{"formula": "antiperovskite Sc3InN", "sg": "Pm-3m", "case": "at 6 GPa", "xc": "HSEsol", "density of states within about 0.2 eV of the Fermi level [states/eV per atom]": 0.357}
{"formula": "tetragonal GaLa₂Te", "sg": "P4/mmm", "xc": "DFT (PBEsol)", "density of states within about 0.2 eV of the Fermi level [states/eV per atom]": 0.762, "mean Fermi velocity [10⁵ m/s]": 3.526, "shear modulus (Hill average) [GPa]": 18.16, "Young's modulus (Hill average) [GPa]": 49.23, "energy relative to the Cmcm structure [meV/atom]": 75.53, "Poisson's ratio (Hill average)": 0.356}
{"formula": "triclinic nitrogen(IV) oxide (NO₂)", "sg": "P1̄", "case": "under 6 GPa pressure", "xc": "RS-DDH", "calculated smallest direct gap [eV]": 5.529}
{"formula": "rhombohedral Cl₆Cs₃Rh", "sg": "R3̄", "xc": "optB88-vdW", "remark": "doubtful", "hole mass (harmonic mean over directions) [m_e]": 5.990}
{"formula": "rhombohedral Pb₃Se₄Zn", "sg": "R3̄m", "xc": "DFT (PBEsol)", "energy of formation [eV/atom]": -0.47}
{"formula": "Pb3SnSe4", "sg": "R-3m", "xc": "mBEEF", "remark": "doubtful: it includes the strain energy of another functional's geometry", "energy of formation [eV/atom]": -0.48}
{"formula": "trigonal Hg₃Mg₃Se₅Te", "sg": "P3m1", "xc": "DFT (PBEsol)", "volume [Å³/atom]": 28.6}
{"formula": "orthorhombic perovskite lanthanum indium oxide", "xc": "PET-OMAD-S (machine-learned potential)", "volume [Å³/atom]": 14.2, "measured": "volume = 13.97 Å³/atom (295 K, diffraction)"}